revPBE gives a sheet of 3R-MoS2 (R3m) (3 layers) (remark: doubtful) an ionization energy of 5.25 eV. Experiment gives MoS2 (2H monolayer, P63/mmc) an ionisation energy of 6.02 eV (monolayer, UPS).
DFT (r2SCAN) predicts that the (100) surface of GaAl2As3 (I-4m2) (8.0 Å film) has an ionization energy of 5.52 eV.
DFT (PBEsol) predicts that the (11-20) surface of Cd2Hg2SeTe3 (P3m1) (9.1 Å film) has an ionization energy of 5.30 eV.
vdW-DF-cx gives a nanosheet of alpha-SnO (2L) an ionization energy of 4.41 eV. Measurements on SnO (P4/nmm) find an ionisation energy of 4.65 eV (film, p-type, measured in air, photoelectron spectroscopy in air).
DFT (PBE) predicts that the (110) surface of beta-HgS (F-43m) (6.2 Å film) has an ionization energy of 5.64 eV. Experimentally, HgS (phase not stated) has an ionisation energy of 5.9 eV (photoelectric threshold).
PBE+D3 predicts that a (001) slab of α-cristobalite SiO₂ (P4₃2₁2) (8.6 Å thick) has an ionization energy of 7.84 eV. When SiO2 (amorphous) is measured, the ionisation energy is 9.4 eV.
hybrid DFT (HSE06) gives a (010) slab of monoclinic ordered AlP₀.₂₅As₀.₂₅Sb₀.₅ (Cm) (10.4 Å thick) an ionization energy of 5.40 eV.
DFT (PBEsol) predicts that a (010) slab of orthorhombic ordered Sn₀.₅Si₀.₅O₂ (Cmmm) (6.4 Å thick) has an ionization energy of 7.57 eV.